SrMg<sub>4</sub>O<sub>5</sub> (C2/m, No. 12) by DFT (r2SCAN) → shortest distance from Sr to its first shell of neighbours 2.422 Å, longest distance from Sr to its first shell of neighbours 2.573 Å
VAu<sub>4</sub> (C2/m, No. 12), +3% biaxial strain in the (100) plane by DFT (PBEsol) → volume 16.7 Å³/atom
GeC<sub>2</sub>P<sub>4</sub> (Pn-3m, No. 224) by PET-OMat-S (machine-learned potential) → formation energy 1.33 eV/atom
Sr2Cu2O5 (Pbam), -3% uniaxial strain along [001] by DFT (r2SCAN) → volume 12.2 Å³/atom
TiAlCr2N4 (Pmm2), at 4.5 GPa by DFT (r2SCAN) → reflectance at 589 nm 33.48 %, refractive index at 589 nm 2.910, extinction coefficient at 589 nm 1.487, refractive index at 193 nm 2.274, extinction coefficient at 193 nm 1.695
LuAg<sub>4</sub> (I4/m, No. 87) by hybrid DFT (HSE06) → bulk modulus 85 GPa
Na<sub>3</sub>CrO<sub>8</sub> (I-42m, No. 121) by SevenNet-0+D3(BJ) (machine-learned potential) → lowest optical phonon at the zone centre (negative if imaginary) -64.09 cm⁻¹
Mn<sub>3</sub>N (P6<sub>3</sub>22, No. 182), -1.6% biaxial strain in the (10-10) plane by DFT (PBEsol) → volume 9.3 Å³/atom
SrCa<sub>3</sub>MgIn<sub>3</sub> (R3m, No. 160), R3m order with 25% unlike pairs by HSE03 → density of states within about 0.4 eV of the Fermi level 0.456 states/eV per atom
K<sub>2</sub>PtF<sub>6</sub> (P-3m1, No. 164) by rev-vdW-DF2 → computed smallest direct gap 2.490 eV
NaMg<sub>4</sub>PAs<sub>2</sub> (P4/mmm, No. 123) by MACE-MPA-0 (machine-learned potential) (remark: doubtful: the cell is unstable against strain in DFT) → elastic constant C11 75.02 GPa, elastic constant C12 17.02 GPa, elastic constant C13 19.87 GPa, elastic constant C33 78.46 GPa, elastic constant C44 -7.86 GPa
C<sub>4</sub>H<sub>10</sub>NO<sub>5</sub>Re (Pca2<sub>1</sub>, No. 29), at 1.5 GPa by MACE-MPA-0+D3(BJ) (machine-learned potential) → volume 9.2 Å³/atom [expt.: C4H10NO5Re (Pca21) at ambient pressure: volume = 9.40 Å³/atom (100 K, diffraction)]
CoIn<sub>2</sub> (Fddd, No. 70), at 10 GPa by HSE12s → computed band gap 0.00 eV
Pb<sub>6</sub>S<sub>3</sub>SeTe<sub>2</sub> (Cm, No. 8) by DFT (r2SCAN) (remark: doubtful: it includes the strain energy of another functional's geometry) → formation energy -0.47 eV/atom
Mg<sub>3</sub>Pb<sub>4</sub>S<sub>7</sub> (R-3m, No. 166), +0.75% shear strain between [1-100] and [0001] by hybrid DFT (HSE06) → mean distance to the nearest neighbour 2.798 Å, shortest distance from Pb to its first shell of neighbours 2.921 Å, longest distance from Pb to its first shell of neighbours 2.962 Å
C<sub>5</sub>H<sub>5</sub>Cl<sub>3</sub>Ti (P2<sub>1</sub>/m, No. 11) by HSE06+D3(BJ) (remark: doubtful) → hole mass (harmonic mean over directions) 3.859 m_e
Ni<sub>2</sub>In (Pnma, No. 62), +1.5% uniaxial strain along [001], other dimensions held by AM05 → density of states within about 0.4 eV of the Fermi level 0.842 states/eV per atom
C<sub>6</sub>Al<sub>2</sub>Cl<sub>10</sub>N<sub>2</sub>S<sub>4</sub> (P-1, No. 2) by HSE06+D3 → longest distance from S to its first shell of neighbours 1.703 Å
Nb<sub>2</sub>Ti<sub>3</sub>S<sub>2</sub>Se<sub>8</sub> (P3m1, No. 156) by hybrid DFT (HSE06) → density of states within about 0.4 eV of the Fermi level 0.311 states/eV per atom
ZrTaGaC (P-6m2, No. 187) by PET-OMat-S (machine-learned potential) → volume 15.7 Å³/atom
Na<sub>3</sub>WO<sub>4</sub> (I-42m, No. 121) by LAK (remark: doubtful: it includes the strain energy of another functional's geometry) → formation energy -2.08 eV/atom
CS<sub>2</sub> (P4<sub>2</sub>/mnm, No. 136), at 1 GPa by MGGAC → electron effective mass 1.07 m_e
NiCu<sub>6</sub> (C2/m, No. 12), +1.5% uniaxial strain along [010] by hybrid DFT (HSE06) → density of states within about 0.2 eV of the Fermi level 0.262 states/eV per atom, energy relative to the unstrained cell 0.607 meV/atom, uniaxial stress, positive in tension 1.284 GPa
BaZrPd<sub>2</sub>Sb<sub>2</sub> (P-3m1, No. 164), -3% biaxial strain in the (0001) plane by MS-PBEl → volume 24.1 Å³/atom